Computed values

ordered Sn0.25Si0.25Ge0.5 (Pmm2), at 3 gigapascals | DFT (r2SCAN) | cell parameter a: 4.058 Å | b lattice parameter: 4.077 Å | c: 5.784 Å | mass density: 5.068 g/cm^3 | average nearest-neighbor distance: 2.457 Å | smallest first-neighbour distance of silicon: 2.416 Å
AgAlGeO4 (I-4) | DFT (r2SCAN) | cell parameter a: 5.059 Å | c: 7.826 Å | mass density: 4.501 g/cm^3 | average nearest-neighbor distance: 1.842 Å
Mg2ZnCdO4 (I-4) | DFT (r2SCAN) | cell parameter a: 4.694 Å | c: 9.291 Å | mass density: 4.711 g/cm^3 | average nearest-neighbor distance: 1.997 Å
CIN (R3m), at 2 GPa | HSE06+D3 | cell parameter a: 6.405 Å | c: 5.779 Å | mass density: 3.710 g/cm^3 | average nearest-neighbor distance: 1.437 Å | smallest first-neighbour distance of carbon: 1.157 Å | longest C–neighbour distance in the first coordination sphere: 1.157 Å; vs experiment: CIN (hexagonal, R3m) at ambient pressure: a = 6.87, c = 6.02 Å
FrKI2 (R-3m) | hybrid DFT (HSE06) | cell parameter a: 5.312 Å | c: 26.40 Å | mass density: 3.984 g/cm^3 | average nearest-neighbor distance: 3.706 Å
HfSSe (P3m1), at 4 gigapascals | r2SCAN+D3(BJ) | cell parameter a: 3.630 Å | c: 22.84 Å | mass density: 7.379 g/cm^3 | average nearest-neighbor distance: 2.569 Å | smallest first-neighbour distance of sulfur: 2.517 Å | longest S–neighbour distance in the first coordination sphere: 2.531 Å
Sr2ZnTeO6 (C2/m) | DFT (r2SCAN) | cell parameter a: 9.710 Å | b lattice parameter: 5.612 Å | c: 5.671 Å | mass density: 6.131 g/cm^3 | average nearest-neighbor distance: 2.062 Å | conventional unit-cell parameter β: 125.5 deg; vs experiment: b = 5.62 Å (room-temperature powder XRD, on the paper's own axes)
CdZnSSe (R3m), uniaxial strain ∥ [0001]: -4.5% | DFT (r2SCAN) | cell parameter a: 4.108 Å | c: 19.39 Å | mass density: 5.077 g/cm^3 | average nearest-neighbor distance: 2.438 Å | smallest first-neighbour distance of selenium: 2.408 Å | longest Se–neighbour distance in the first coordination sphere: 2.576 Å
NaMoTl2F6 (Fm-3m) | hybrid DFT (HSE06) | cell parameter a: 8.711 Å | mass density: 6.447 g/cm^3 | average nearest-neighbor distance: 2.284 Å; vs experiment: a = 8.64 Å (powder, X-ray diffraction), density = 6.45 g/cm³ (elpasolite, powder)
SbSBr (C2/m) | HSE06+D3 | cell parameter a: 12.46 Å | b lattice parameter: 3.931 Å | c: 8.776 Å | mass density: 4.630 g/cm^3 | average nearest-neighbor distance: 2.610 Å | conventional unit-cell parameter β: 128.7 deg; vs experiment: SbSBr (Pnma): density = 4.94 g/cm³ (298 K, X-ray)
HfTiSi (P4/nmm), uniaxial strain ∥ [110]: +2.4% | DFT (r2SCAN) | cell parameter a: 3.798 Å | c: 7.220 Å | mass density: 8.115 g/cm^3 | average nearest-neighbor distance: 2.686 Å | smallest first-neighbour distance of hafnium: 2.739 Å | longest Hf–neighbour distance in the first coordination sphere: 2.811 Å
chalcopyrite AuInTe2 | DFT (r2SCAN) | cell parameter a: 6.440 Å | c: 12.87 Å | mass density: 7.056 g/cm^3 | average nearest-neighbor distance: 2.765 Å